DFT results

Q: What does DFT (r2SCAN) give for InSn₂Te₃(112̄0) surface (space group P3̄m1) (film 4.4 angstroms in thickness)?
A: The work function is 4.1 eV.

Task: estimate the DFT (r2SCAN) result for CsAuSe₃ (space group C2/c).
Answer: average volume per atom 33 Å3/atom
In experiments on it, the volume is 31.67 Å³/atom (diffraction).

Q: What does hybrid DFT (HSE06) give for the (110) surface of LuFeNO (space group P4/mmm) (4.6 Å film)?
A: The maximum atom-resolved spin moment is 3.591 μB.

Q: What does DFT (PBEsol) give for neutral hydrogen at an interstitial site in orthorhombic CaFeO₃ (40-atom simulation cell)?
A: The density of states N(E) averaged over approximately E_F ± 0.4 eV is 0.370 states/eV per atom, the spin polarization ratio near the Fermi energy is -34.48 %, the net spin magnetisation per cell is 25 μB and the maximum atom-resolved spin moment is 2.565 μB.

Task: estimate the DFT (LDA) result for a substitutional cobalt impurity at the nickel site (site 1 of 4) in IrPt₄Ni₇ (space group P3̄m1) (dopant: Co, 14.3%).
Answer: density of states N(E) averaged over approximately E_F ± 0.4 eV 1.683 states/eV per atom, spin polarization ratio near the Fermi energy -26.93 %, net spin magnetisation per cell 3.609 μB and maximum atom-resolved spin moment 0.704 μB

Task: estimate the HISS result for Li₆Nb₂PO₆ (space group P1) (pair in the close arrangement).
Answer: theoretical HOMO-LUMO energy gap ΔE_HL 1.969 eV

Task: estimate the DFT (LDA) result for a substitutional tin impurity at the germanium site in Y₂CdGe₂ (space group P4/mbm) (1/12 substitution).
Answer: density of states N(E) averaged over approximately E_F ± 0.4 eV 0.332 states/eV per atom

Q: What does optB88-vdW give for a substitutional zinc impurity at the tin site (4-fold site) in La₂Pd₄Sn₃Ge (space group C222) (1/9 substitution)?
A: The density of states N(E) averaged over approximately E_F ± 0.4 eV is 0.573 states/eV per atom.